formula & space group & case & theory & remark & result & expt. \\
\hline
WMoGe₄ & P4/mmm & - & r2SCAN & - & heat of formation 0.01 eV/atom & - \\
MgCd₆ZnS₈ & P4̄2m & neutral Mg-on-Cd antisite (site 1 of 3), 32-atom supercell, elemental reference states & HSE06 & doubtful: it includes the strain energy of another functional's geometry & E_form -1.59 eV & - \\
Sr₂Pd₂Ag (100) & P4/mbm & film thickness 18.5 Å & r²SCAN+SOC & doubtful: it includes the strain energy of another functional's geometry & surface formation energy 0.77 J m⁻² & - \\
monoclinic CsSnCl₃ & - & - & HSE06 & - & theoretical lowest direct bandgap 3.276 eV & optical gap 3.33 eV (at room temperature, by UV-visible absorption spectroscopy, on a powder) \\
LiH3Se2O6 & P1 & neutral Se interstitial, 72-atom cell, from the pure elements & HSE06 & - & E_form 2.38 eV & - \\
MgGa₂GeN₄ (100) & I4̄2m & film thickness 9.2 Å & HSE06 & - & theoretical VBM–CBM gap 0.92 eV & - \\
AlSiO3 & P-31m & - & HSE06 & - & volume per atom 10.7 Å^3/atom & - \\
Mg2TiIn3S8 & R-3m & neutral S vacancy (next to 3 In and 1 Mg), 28-atom cell & PBEsol & - & average DOS within approximately ±0.4 eV of the Fermi level 0.248 states/eV per atom; spin polarization near E_F 49.26 %; total magnetization of the cell 1.933 μB; highest spin moment of any atom 0.637 μB & - \\